DFT results

tetragonal Tl10Sb9Te20 [I4/m] was studied in r2SCAN+rVV10, where its atomic volume equals 33 A^3/atom. Within r2SCAN, trigonal ZnGaAlO4 [P3m1] is found to have a formation energy per atom of -2.3 eV/atom. D023 ZrAl3 was studied in r2SCAN, where its bulk modulus B equals 110 GPa. Within r2SCAN+rVV10, triclinic LaGeO2(PO4) [P-1] is found to have an atomic volume of 11 A^3/atom. Within r2SCAN+U, orthorhombic MgFe4O5 [C2221] is found to have a bulk modulus B of 139 GPa. When Mg0.2Fe0.8O (alloy, NaCl-type cubic, Fm-3m) is measured, the bulk modulus is 148 GPa (300 K, hydrostatic static compression). Within r2SCAN+U, triclinic TiSi2O5 [P1] is found to have an atomic volume of 13 A^3/atom. Within r2SCAN, rhombohedral Mn3IrCu8Te2 [R-3m] is found to have a formation energy per atom of 0.0 eV/atom. triclinic GeSi2Te5 [P-1] was studied in r2SCAN+rVV10, where its atomic volume equals 33 A^3/atom. Within r2SCAN, monoclinic Ba2Y2S5 [C2/m] is found to have a formation energy per atom of -2.4 eV/atom. monoclinic Sc2GeS5 [P21/c] was studied in r2SCAN+rVV10, where its formation energy per atom equals -1.5 eV/atom. Within r2SCAN, Cr2GaC [P63/mmc] is found to have a net magnetic moment μ of 0.0 Bohr magnetons per atom. tetragonal CuHfF2 [I4/mmm] was studied in r2SCAN, where its atomic volume equals 15 A^3/atom.